1. Ta3Nb2O11BrF (No. 1): r²SCAN+D4 atomic volume 15.9 Å3/atom
2. Li2Mo3S4 (No. 2): r²SCAN atomic volume 16.6 Å3/atom
3. PdAl2Br8 (No. 12): r²SCAN+rVV10 atomic volume 31.1 Å3/atom
4. W3TeS5 (No. 36): r²SCAN+rVV10 atomic volume 19.6 Å3/atom
5. Mg4Cd4O(O2)F12 (No. 160): r²SCAN+rVV10 atomic volume 11.7 Å3/atom
6. CaMn2As2 (No. 164): r²SCAN atomic volume 21.5 Å3/atom
7. Ca17CuMo5ReO36 (No. 1), ISPIN = 1: r²SCAN atomic volume 13.8 Å3/atom
8. CsTi3O5 (Cmcm): r²SCAN atomic volume 13.7 Å3/atom
9. Nd2CuGa3 (No. 191): r²SCAN atomic volume 21.6 Å3/atom
10. Sn4O5F6 (No. 12): r²SCAN+rVV10 atomic volume 12.5 Å3/atom
11. Cd2Al4S7 (Fmm2): r²SCAN+rVV10 atomic volume 22.5 Å3/atom
12. NaLiMg2Zn2Al2Te8 (No. 81): r²SCAN atomic volume 31.6 Å3/atom
13. Pd5Sb (No. 65): r²SCAN atomic volume 15.7 Å3/atom
14. FeRh2O4 (I41/amd): r²SCAN+U atomic volume 11.3 Å3/atom
15. Lu2TiTa2Si4 (No. 62): r²SCAN atomic volume 17.1 Å3/atom
16. AcNiIrGa2 (No. 129): LDA atomic volume 17.9 Å3/atom
17. W7Rh2Ga (No. 123): r²SCAN atomic volume 15.3 Å3/atom
18. CaLaCo2Al4 (No. 11): PBEsol atomic volume 18.1 Å3/atom
19. K2Li2CuGaSe4 (No. 72): HSE06 atomic volume 23.8 Å3/atom
20. YMoN2 (No. 62): r²SCAN atomic volume 12.0 Å3/atom
21. Al3VO6 (No. 15): r²SCAN+U atomic volume 9.9 Å3/atom
22. germanium dioxide (No. 62): HSE06 atomic volume 12.8 Å3/atom [experiment: GeO2 (P42/mnm): volume 9.26 Å³/atom (diffraction)]
23. 4H-SiC (P63mc): r²SCAN atomic volume 10.3 Å3/atom [experiment: SiC (R3m): volume 10.33 Å³/atom (diffraction)]
24. Rb5CuPu6Cl36 (No. 146): r²SCAN+U atomic volume 33.8 Å3/atom